Calculated properties

Within GFN1-xTB (tight binding), zinc-blende GaN (space group F-43m) (+2.4% uniaxial strain along [001]) (remark: without LO-TO splitting) is found to have a highest zone-center phonon of 405 cm⁻¹. In experiments on unstrained GaN (F-43m), the highest zone-centre phonon is 552 cm⁻¹.
ordered ZnS0.5Se0.5 (space group P-4m2, no. 115) (at 3 GPa) was studied in GGA-PBE, where its enthalpy relative to the P3m1 structure equals -4.42 meV/atom.